monoclinic Ga2Cu2Te3Se (C2) / HSEsol / V/N: 25.3 Å^3/atom
CsMgH3 (R-3m) / DFT-r2SCAN / V/N: 16.6 Å^3/atom
rhombohedral Al3CuSc2 (R-3m) / DFT-r2SCAN / V/N: 17.0 Å^3/atom
cubic SnOsSc2 (Fm-3m) / DFT-r2SCAN / V/N: 18.9 Å^3/atom
monoclinic Rh3MgO6 (P2/m) / DFT-r2SCAN / V/N: 10.9 Å^3/atom
Cs3Cd2F7 (I4/mmm) / optB86b-vdW / V/N: 19.9 Å^3/atom
cubic TaMnCu6Se8 (F-43m) / DFT-r2SCAN / V/N: 22.4 Å^3/atom
tetragonal CrGeSbO6 (P4_2nm) / r²SCAN+U / V/N: 10.3 Å^3/atom
orthorhombic Ni5VO10B2 (Pmc2_1) / r²SCAN+U / V/N: 9.3 Å^3/atom
tetragonal Co8Fe (I4/mmm) / DFT-r2SCAN / V/N: 11.0 Å^3/atom
Ag2BeGeO4 (I-4) / DFT-r2SCAN / V/N: 11.8 Å^3/atom
rhombohedral Mo2Zr2C3 (R-3m) / DFT-r2SCAN / V/N: 12.7 Å^3/atom
cubic AuPt3 (Pm-3m) / DFT-r2SCAN / V/N: 15.8 Å^3/atom
monoclinic Ga4Sc4Sr8O19 (Cm) / DFT-r2SCAN / V/N: 14.4 Å^3/atom
trigonal Al2CaGe2 (P-3m1) / vdW-DF-cx / V/N: 21.2 Å^3/atom [expt.: volume 21.68 Å³/atom (293 K, diffraction)]
triclinic iron pyroborate (P-1) / r²SCAN+U / V/N: 10.1 Å^3/atom
orthorhombic GaY3S6 (Cmc2_1) / r²SCAN+rVV10 / V/N: 22.6 Å^3/atom
Tl2TiO3 (Pnma) / r²SCAN+U / V/N: 19.4 Å^3/atom
monoclinic Be2MgTe3 (Cc) / r²SCAN+rVV10 / V/N: 25.8 Å^3/atom
monoclinic TaTi2C2 (C2/c) / DFT-r2SCAN / V/N: 12.5 Å^3/atom
cubic GaPdLi2 (F-43m) / DFT-r2SCAN / V/N: 13.8 Å^3/atom
orthorhombic InPt4Sc3 (Pmma) / DFT-r2SCAN / V/N: 17.7 Å^3/atom
LaAuAl3 (I4mm) / DFT-r2SCAN / V/N: 20.9 Å^3/atom
Zr2RuGa3 (Pm) / DFT-r2SCAN / V/N: 17.4 Å^3/atom
tetragonal Au2Mg4Ca (P4_2/mnm) / DFT-r2SCAN / V/N: 21.9 Å^3/atom
orthorhombic SnAuY2 (Amm2) / r²SCAN+rVV10 / V/N: 25.7 Å^3/atom
monoclinic LiGeSbTe3 (Cm), NSP calculation / DFT-r2SCAN / V/N: 28.7 Å^3/atom
B2 CdSc / DFT-r2SCAN / V/N: 21.9 Å^3/atom
cubic Cr4FeMgO8 (F-43m) / DFT-r2SCAN / V/N: 10.4 Å^3/atom
trigonal Co2Fe7 (P-3m1) / DFT-r2SCAN / V/N: 11.5 Å^3/atom
orthorhombic TaScC (Pmmn) / DFT-r2SCAN / V/N: 15.5 Å^3/atom
orthorhombic Tl2Li2GeTe4 (Fmm2) / r²SCAN+rVV10 / V/N: 29.0 Å^3/atom